Simulation summary

W (Im-3m) was studied in GGA-PBE, where its near-Fermi-level density of states (DOS, window half-width ≈ 0.2 eV) equals 0.447 states/eV per atom and its ⟨v_F⟩ equals 8.254 10⁵ m/s. Within GGA-PBE, a (010) film of Si1 Ti1 (slab thickness of about 10 Å) is found to have a near-Fermi-level density of states (DOS, window half-width ≈ 0.2 eV) of 0.691 states/eV per atom. delta-HfN(001) (4.5 Å thick) was studied in GGA-PBE, where its near-Fermi-level density of states (DOS, window half-width ≈ 0.2 eV) equals 0.486 states/eV per atom. Within GGA-PBEsol, NiAs-type VP (P63/mmc) is found to have a near-Fermi-level density of states (DOS, window half-width ≈ 0.2 eV) of 0.608 states/eV per atom. Within WC, the (10-10) surface of MnBi (P63/mmc) (14.9 Å film) is found to have a near-Fermi-level density of states (DOS, window half-width ≈ 0.2 eV) of 0.463 states/eV per atom, a spin polarisation in the vicinity of the Fermi level of -12.49 % and a largest atomic spin magnetic moment of 3.753 μB. Cu1 Ni1 Zn2(110) (Pmmm, orthorhombic) (4.2 Å thick) was studied in r2SCAN meta-GGA (remark: doubtful), where its near-Fermi-level density of states (DOS, window half-width ≈ 0.2 eV) equals 0.543 states/eV per atom. Cd1 Na2 Si1(110) (F4̄3m, cubic) (4.9 Å thick) was studied in GGA-PBEsol (remark: doubtful), where its near-Fermi-level density of states (DOS, window half-width ≈ 0.2 eV) equals 0.103 states/eV per atom. Within GGA-PBE, Co1 Fe1(100) (C2/m, monoclinic) (4.2 Å thick) is found to have a near-Fermi-level density of states (DOS, window half-width ≈ 0.2 eV) of 1.590 states/eV per atom, a spin polarisation in the vicinity of the Fermi level of -79.78 % and a largest atomic spin magnetic moment of 2.917 μB. Mo3 W1(110) (Cmme, orthorhombic) (6.5 Å thick) was studied in GGA-PBE, where its near-Fermi-level density of states (DOS, window half-width ≈ 0.2 eV) equals 1.080 states/eV per atom. The (110) surface of TiTaSi4 (F222) (8.3 Å film) was studied in GGA-PBEsol, where its near-Fermi-level density of states (DOS, window half-width ≈ 0.2 eV) equals 0.543 states/eV per atom. Within r²SCAN+rVV10, the (10-10) surface of TaGeC2 (P63mc) (14.1 Å film) is found to have a near-Fermi-level density of states (DOS, window half-width ≈ 0.2 eV) of 0.204 states/eV per atom. Cr1 P1 Ti1(101̄0) (P6̄2m, hexagonal) (22.0 Å thick) was studied in DFT-LDA (remark: doubtful), where its near-Fermi-level density of states (DOS, window half-width ≈ 0.2 eV) equals 0.642 states/eV per atom. Within GGA-PBE, hexagonal MnCoGe (P63/mmc) is found to have a near-Fermi-level density of states (DOS, window half-width ≈ 0.2 eV) of 0.744 states/eV per atom, a spin polarisation in the vicinity of the Fermi level of -13.67 % and a largest atomic spin magnetic moment of 2.712 μB. In the lab, MnCoGe (P63/mmc) shows an ordered moment of 2.4 μB (hexagonal Ni2In-type, for Mn, NMR). Within rSCAN, Bi2 Ca1(001) (Cmcm, orthorhombic) (4.5 Å thick) is found to have a near-Fermi-level density of states (DOS, window half-width ≈ 0.2 eV) of 0.791 states/eV per atom. Within DFT-LDA, C54 TiSi₂ is found to have a near-Fermi-level density of states (DOS, window half-width ≈ 0.2 eV) of 0.361 states/eV per atom. Within PBE+D4, Cu1 P3 Si2(112̄0) (P3m1, trigonal) (7.5 Å thick) is found to have a near-Fermi-level density of states (DOS, window half-width ≈ 0.2 eV) of 0.485 states/eV per atom.